Computed values

Q: What does r2SCAN give for In7AlN8 in P3m1?
A: The mean atomic volume is 15 A^3/atom.

Q: What does GFN1-xTB (tight binding) give for CuAg8 in I4/mmm?
A: The mean atomic volume is 18 A^3/atom.

Q: What does PBEsol give for monoclinic Sn5STe4 in C2/m, #12?
A: The mean atomic volume is 29 A^3/atom.

Q: What does LDA give for trigonal GaB2P3 in P3m1, #156?
A: The mean atomic volume is 14 A^3/atom.

Q: What does HSE06 give for trigonal MoTaSiC3 in P3m1, #156?
A: The mean atomic volume is 12 A^3/atom.

Task: estimate the r²SCAN+D3(BJ)-ATM result for hexagonal Mo3Ta2N5 in P-6m2, #187.
Answer: mean atomic volume 10 A^3/atom

Q: What does PET-OMat-S (machine-learned potential) give for AgTlTe in Pnma?
A: The mean atomic volume is 29 A^3/atom.
Experimentally, it has a volume of 27.44 Å³/atom (diffraction).

Q: What does PBEsol give for K4ZnSb2 in R-3m (+1% biaxial strain in the (10-10) plane)?
A: The mean atomic volume is 42 A^3/atom.

Q: What does PBEsol give for Sb2O5 in Fdd2 (+1% biaxial strain in the (001) plane)?
A: The mean atomic volume is 14 A^3/atom.
In experiments on unstrained Sb2O5 (C2/c), the volume is 11.37 Å³/atom (diffraction).

Q: What does HSE06 give for tetragonal Ag2V3 in I4/mmm, #139?
A: The mean atomic volume is 15 A^3/atom.

Q: What does PET-OMAD-S (machine-learned potential) give for trigonal PbCd3S3Te in P3m1, #156?
A: The mean atomic volume is 29 A^3/atom.

Q: What does Hartree-Fock give for monoclinic GaAlCu2S2Se2 in C2, #5?
A: The mean atomic volume is 23 A^3/atom.

Task: estimate the HSE06 result for monoclinic Zn2Be2TeSe3 in Pm, #6 (-2% biaxial strain in the (100) plane).
Answer: mean atomic volume 21 A^3/atom

Task: estimate the HISS result for trigonal Ga2InAsSb2 in P3m1, #156 (-1.5% biaxial strain in the (10-10) plane).
Answer: mean atomic volume 28 A^3/atom

Task: estimate the r²SCAN+D3(BJ) result for monoclinic NaBO2 in C2/c, #15.
Answer: mean atomic volume 10 A^3/atom
In experiments on NaBO2 (R-3c), the volume is 11.08 Å³/atom (diffraction).

Q: What does r²SCAN-L give for HfTaC2 in R-3m?
A: The mean atomic volume is 12 A^3/atom.

Q: What does PBEsol give for rhombohedral Mg2GeZn2O5 in R3m, #160?
A: The mean atomic volume is 13 A^3/atom.

Q: What does PBEsol give for orthorhombic GaScY2N4 in Pmmm, #47?
A: The mean atomic volume is 13 A^3/atom.

Task: estimate the HISS+SOC result for tetragonal Zn2LaMg2 in I4/mmm, #139.
Answer: mean atomic volume 23 A^3/atom

Task: estimate the r²SCAN+SOC result for hexagonal Nb4C2PS in P-6m2, #187.
Answer: mean atomic volume 14 A^3/atom

Task: estimate the PBEsol result for orthorhombic Sn2Si2CGe3 in Amm2, #38 (at 4 GPa).
Answer: mean atomic volume 20 A^3/atom

Q: What does LDA give for trigonal Al2Cd2S2Se3 in P-3m1, #164?
A: The mean atomic volume is 22 A^3/atom.

Q: What does MS-PBEl give for trigonal In3Au2 in P-3m1, #164?
A: The mean atomic volume is 23 A^3/atom.

Task: estimate the r2SCAN result for monoclinic Ga3Cu6Sr2Ba in C2/m, #12.
Answer: mean atomic volume 21 A^3/atom